Simulation summary

HSE06 run on SnSrO3 (Imma), at 7.5 gigapascals finished: length of lattice vector a = 5.632 Å, length of lattice vector b = 7.928 Å, unit cell dimension c = 5.692 Å, ρ = 6.647 g/cm³, ⟨dNN⟩ = 2.114 Å, distance from oxygen to the closest atom in its first coordination shell = 2.028 Å; vs measured: SnSrO3 (orthorhombic, Pnma) at ambient pressure: density 6.56 g/cm³ (powder, X-ray density)
r²SCAN+D3(BJ)-ATM run on 6R-TaSe2, at 4.5 gigapascals finished: average volume per atom = 20.3 Å3/atom; vs measured: TaSe2 (P63/mmc) at ambient pressure: volume 21.58 Å³/atom (diffraction)
r2SCAN run on Cu4Pd (P4_2/m) finished: length of lattice vector a = 5.840 Å, unit cell dimension c = 7.187 Å, ρ = 9.772 g/cm³, ⟨dNN⟩ = 2.533 Å, distance from palladium to the closest atom in its first coordination shell = 2.547 Å, longest Pd bond length in the first coordination shell = 2.711 Å; vs measured: a = 5.826, c = 7.328 Å (diffraction)
HSE06+D3 run on C6H6Cl2N2O (P-1) finished: calculated minimum direct band gap = 4.380 eV
HSE06+D3 run on Ga3InSe4 (R3m) finished: calculated minimum direct band gap = 1.487 eV
r²SCAN+D3(BJ) run on SnMo2Se6 (Cm), -1.6% biaxial strain parallel to (001) finished: longest Mo bond length in the first coordination shell = 2.585 Å, strain along the (001) plane normal = 0.865 %
optB88-vdW run on Nb5TaAs6 (Amm2) finished: density of states N(E) averaged over approximately EF ± 0.4 eV = 0.326 states/eV per atom
PBEsol run on Ir3Co (Pm-3m) finished: density of states N(E) averaged over approximately EF ± 0.2 eV = 1.407 states/eV per atom, average vF = 4.040 10⁵ m/s